According to GGA-PBEsol, Hf2C (R-3m) has a density of states within about 0.2 eV of the Fermi level of 0.549 states/eV per atom, a mean Fermi velocity of 3.910 10⁵ m/s, a Drude plasma energy (mean over directions) of 4.133 eV, a Drude plasma energy (in the basal plane) of 4.328 eV, a Drude plasma energy (along c) of 3.713 eV and a resistivity times mean free path, ρλ (mean over directions) of 13.67 10⁻¹⁶ Ω m². According to HSE, NiSi (Immm) (remark: doubtful: it relaxed to a cell whose proportions differ from the given one's by over 8%; without LO-TO splitting) has a highest zone-center phonon frequency of 489 cm-1. As measured, NiSi (Pnma) has a highest zone-centre phonon of 398 cm⁻¹ (film, Raman scattering at room temperature). According to GGA-PBEsol, Ge (P42/mnm) (remark: without LO-TO splitting) has a highest zone-center phonon frequency of 288 cm-1. In the lab, Ge (diamond cubic, Fd-3m) shows a highest zone-centre phonon of 300.5 cm⁻¹ (300 K, micro-Raman spectroscopy). According to DD-RSH-CAM, KSr2O6I (R-3) (+1.5% biaxial strain in the (11-20) plane, other dimensions held) has a calculated band gap of 6.94 eV. At the MACE-MPA-0 (machine-learned potential) level, V5RhSi2 (P-4m2) (remark: without LO-TO splitting) shows a highest zone-center phonon frequency of 351 cm-1. According to GGA-PBEsol, Cu3In2 (C2/m) has a formation energy of 0.10 eV/atom. According to HSE, NiCoS2 (R-3m) has a net magnetic moment of 0.25 μB/atom. According to B3LYP, In2AlP3 (Imm2) has a calculated band gap of 2.43 eV. At the GGA-PBEsol level, ZnTl2Cl2 (I4/mmm) shows a mean electron effective mass of 0.33 m_e. At the PET-OMAD-S (machine-learned potential) level, CsNa2LaCl6 (R3) shows a volume of 29.9 Å³/atom. At the r²SCAN level, LaPtAsO6 (P312) (keeping the LaPtSbO6 lattice) shows a static dielectric constant of 17.6. At the PET-MAD-S 1.6 (machine-learned potential) level, Al2Ge2Se3S (Fmm2) shows a formation energy of -0.59 eV/atom.